{"compound": "TiVNi₂Si₄", "space_group": "#123", "system": "P4/mmm order with 67% unlike pairs", "method": "MACE-MPA-0 (machine-learned potential)", "E − E(P4/mmm order, 33% unlike pairs) [meV atom⁻¹]": -20.21}
{"compound": "WRu", "space_group": "#51", "method": "DFT-r2SCAN", "calculated band gap E_g [eV]": 0.0, "expt.": "WRu (phase not stated): band gap 0 eV (a metal, no gap)"}
{"compound": "Ca₃LaPd₄", "space_group": "#123", "method": "SOGGA", "volume per atom [Å³ per atom]": 21}
{"compound": "C₈H₆N₂O₂S₄", "space_group": "#2", "system": "at 6 GPa", "method": "HSE06+D3", "volume per atom [Å³ per atom]": 10, "expt.": "C8H6N2O2S4 (P-1) at ambient pressure: volume 12.81 Å³/atom (298 K, diffraction)"}
{"compound": "Ta4Al2CN", "space_group": "P-31m", "method": "PET-OMat-S (machine-learned potential)", "volume per atom [Å³ per atom]": 14}
{"compound": "Y3B", "space_group": "R-3m", "method": "DFT-r2SCAN", "volume per atom [Å³ per atom]": 28}
{"compound": "CsBe₄Sb₃", "space_group": "#123", "method": "DFT-PBEsol", "remark": "without LO-TO splitting", "maximum zone-center phonon frequency (no LO-TO splitting) [1/cm]": 472}
{"compound": "Li₃MgW₂Pd₁₈", "space_group": "#107", "method": "DFT-r2SCAN", "cell parameter a [Å]": 5.506, "lattice constant c [Å]": 23.29, "calculated density [g/cc]": 10.95, "mean nearest-neighbour (NN) spacing [Å]": 2.707}
{"compound": "Sr₂BiI", "space_group": "#166", "method": "mBJ", "calculated band gap E_g [eV]": 1.7}
{"compound": "Ti₂Si₂MoC₅", "space_group": "#156", "method": "DFT-r2SCAN", "ΔH_f [eV/atom]": -0.1}
{"compound": "tetragonal BaZrS₃", "method": "DFT-PBEsol", "calculated band gap E_g [eV]": 1.0, "expt.": "BaZrS3 (Pnma): band gap 1.78 eV (powder, diffuse reflectance)"}
{"compound": "NaSrRhF₆", "space_group": "#149", "method": "DFT-HSE06", "cell parameter a [Å]": 5.545, "lattice constant c [Å]": 5.164, "calculated density [g/cc]": 3.955, "mean nearest-neighbour (NN) spacing [Å]": 2.064, "minimum distance from Rh to its nearest neighbors [Å]": 1.981, "longest Rh–X distance (X = first-shell neighbor) [Å]": 1.981}
{"compound": "Fe₃CoSi₄", "space_group": "#146", "method": "HSE12s", "net spin moment [Bohr magnetons per atom]": 0.9}
{"compound": "BaNiPb₂", "space_group": "#63", "system": "-1% uniaxial strain along [100]", "method": "DFT-PBEsol", "near-Fermi-level density of states (DOS, window half-width ≈ 0.2 eV) [states/eV per atom]": 0.685, "E(ε) − E(0) [meV atom⁻¹]": 0.473, "uniaxial normal stress (compression negative) [GPa]": -0.553}
{"compound": "La₂CrRu₃P₄", "space_group": "#115", "method": "LDA+SOC", "remark": "doubtful", "near-Fermi-level density of states (DOS, window half-width ≈ 0.2 eV) [states/eV per atom]": 0.724}
{"compound": "C12H8AgN5O3", "space_group": "C2", "system": "at 2 GPa", "method": "r2SCAN+D3(BJ)", "conduction-band effective mass [m_e]": 1.99}
{"compound": "L12 Ni3Sn", "space_group": "Pm-3m", "method": "MS2", "Fermi velocity averaged over the Fermi surface [10⁵ m/s]": 1.519}
{"compound": "MnSnSb₂O₈", "space_group": "#65", "method": "optB88-vdW", "remark": "not the ground state", "net spin moment [Bohr magnetons per atom]": 0.4}
{"compound": "Ti₅Mo₄", "space_group": "#164", "system": "+2.4% biaxial strain in the (10-10) plane", "method": "DFT-HSE06", "near-Fermi-level density of states (DOS, window half-width ≈ 0.2 eV) [states/eV per atom]": 0.818, "E(ε) − E(0) [meV atom⁻¹]": 12.34, "mean in-plane stress (negative in compression) [GPa]": 4.141}
{"compound": "RuPdSi₄", "space_group": "#166", "method": "DFT-PBEsol", "volume per atom [Å³ per atom]": 15}
{"compound": "Mg₂PbZnS₄", "space_group": "#6", "method": "DFT-HSE06", "volume per atom [Å³ per atom]": 24}
{"compound": "In4NP3", "space_group": "Pmm2", "method": "DFT-r2SCAN", "cell parameter a [Å]": 4.011, "unit cell dimension b [Å]": 8.088, "lattice constant c [Å]": 5.625, "calculated density [g/cc]": 5.152, "mean nearest-neighbour (NN) spacing [Å]": 2.369}
{"compound": "α-PbO2-type SnO2", "space_group": "Pbcn", "system": "-1.2% uniaxial strain along [001]", "method": "TASK", "calculated direct band gap [eV]": 3.089, "expt.": "SnO2 (Pbcn): band gap 3.74 eV (film, optical transmission)"}
{"compound": "NiAl3", "space_group": "Pmmm", "system": "-2.4% biaxial strain in the (010) plane, other dimensions held", "method": "DFT-HSE06", "calculated band gap E_g [eV]": 0.0, "expt.": "unstrained NiAl3 (Pnma): band gap 0 eV (metallic, no gap)"}
{"compound": "CaSi₂", "space_group": "#141", "method": "DFT-HSE06", "calculated band gap E_g [eV]": 0.0, "expt.": "band gap 0 eV (a metal, no gap)"}
{"compound": "LiCd₂GaTe₄", "space_group": "#82", "method": "MACE-MPA-0 (machine-learned potential)", "c44 [GPa]": 17.64, "VRH Poisson's ratio": 0.308, "longitudinal sound velocity v_l (polycrystalline) [km s⁻¹]": 3.000, "transverse sound velocity v_t of the polycrystalline aggregate [km s⁻¹]": 1.580, "elastic Debye temperature θ_D [K]": 163.1}
{"compound": "UCuP₂", "space_group": "#139", "system": "+4.5% biaxial strain in the (001) plane", "method": "AM05", "net spin moment [Bohr magnetons per atom]": 0.3, "expt.": "UCuP2 (I4/mmm): net moment 0.245 μB/atom (by magnetic measurements, on a single crystal)"}
{"compound": "ZnSnBi₂", "space_group": "#122", "method": "DFT (LDA)", "near-Fermi-level density of states (DOS, window half-width ≈ 0.2 eV) [states/eV per atom]": 0.108}
{"compound": "Ga₃N₂As", "space_group": "#146", "system": "at 4.5 GPa", "method": "rev-vdW-DF2", "calculated band gap E_g [eV]": 0.0}
{"compound": "Pb₂SnHg₂Te₅", "space_group": "#160", "method": "DFT-r2SCAN", "near-Fermi-level density of states (DOS, window half-width ≈ 0.2 eV) [states/eV per atom]": 0.215}
{"compound": "Be₂STe", "space_group": "#122", "method": "DFT-PBEsol", "remark": "without LO-TO splitting", "maximum zone-center phonon frequency (no LO-TO splitting) [1/cm]": 595}
{"compound": "SO₂", "space_group": "#41", "system": "at 3 GPa", "method": "PBEsol+D3(BJ)", "conduction-band effective mass [m_e]": 2.05}